First-principles data

When W2GeSi3 (space group Amm2) is calculated with rev-vdW-DF2 (remark: doubtful: it includes the strain energy of another functional's geometry), the formation energy is -0.13 eV/atom.
When Al4BSbAs4 (space group Imm2) is calculated with DFT-LDA (remark: doubtful: it includes the strain energy of another functional's geometry), the formation energy is -0.25 eV/atom.
We ran SevenNet-0+D3(BJ) (machine-learned potential) on CuInS2 (space group Ama2) and found that its formation energy is -0.52 eV/atom. In experiments on CuInS2 (I-42d), the formation enthalpy is -221.7 kJ/mol, or -0.5744 eV/atom.
When tetragonal WP (space group I4_1md, no. 109) is calculated with PET-OMat-S (machine-learned potential), the formation energy is -0.37 eV/atom.
We ran PET-OMat-S (machine-learned potential) on trigonal FeNiTe2 (space group P-3m1, no. 164) and found that its formation energy is -0.05 eV/atom.
When Ta2NbC3 (space group P-62m) is calculated with PW91 (remark: doubtful: it includes the strain energy of another functional's geometry), the formation energy is -0.17 eV/atom.
We ran DFT (PBEsol) on Nb2CoCuSn2 (space group P3m1) and found that its formation energy is -0.10 eV/atom.
When orthorhombic Mg2SnO4 (space group Pbam, no. 55) is calculated with DFT (PBE), the formation energy is -2.21 eV/atom.